Calculated properties

r²SCAN+rVV10 predicts that PbBiTe4 (space group P-3m1) has a theoretical density of 7.45 g/cm³, an energy above the lowest-energy combination of other phases of 32 meV/atom and a cohesive energy of 2.83 eV atom⁻¹.
r2SCAN gives gamma-Ni2SiO4 a shear modulus of 107 GPa and a Young's modulus of 277 GPa. In the lab, it shows a shear modulus of 106 GPa (spinel, single crystal, 298 K).
r²SCAN+rVV10 gives CsPd2P2 (space group I4/mmm) a cell volume per atom of 23.6 Å3/atom.
r²SCAN+rVV10 gives WHg2P2S2 (space group P3m1) a cell volume per atom of 21.0 Å3/atom.
r²SCAN+U gives K3FeO2(O2) (space group C2/c) a largest atomic magnetic moment of 3.59 μ_B, a net magnetization of 0.00 T and an energy by which FM order is favored over the best competing order of -26 meV per magnetic atom.
r²SCAN+rVV10 gives CsV2HS2 (space group P-3m1) a magnetization M of 0.00 μ_B/atom.
r²SCAN+U predicts that MnNb2O6 (space group P-31m) has a cell volume per atom of 12.0 Å3/atom. Experiment gives MnNb2O6 (Pbcn) a volume of 11.73 Å³/atom (diffraction).
r2SCAN predicts that CsCu2Cl3 (space group Cmcm) has a formation energy from the elements of -1.17 eV atom⁻¹.
r2SCAN gives ThP7 (space group P212121) a magnetization M of 0.00 μ_B/atom.
r2SCAN gives Rb2LiYBr6 elpasolite (space group Fm-3m) a magnetization M of 0.00 μ_B/atom.
r²SCAN+rVV10 predicts that KNi2GeO6 (space group Cmcm) has a formation energy from the elements of -1.47 eV atom⁻¹.
r²SCAN+rVV10 gives Na2SrHgP2 (space group Pmc21) a theoretical density of 4.77 g/cm³, an energy above the lowest-energy combination of other phases of 11 meV/atom and a cohesive energy of 2.70 eV atom⁻¹.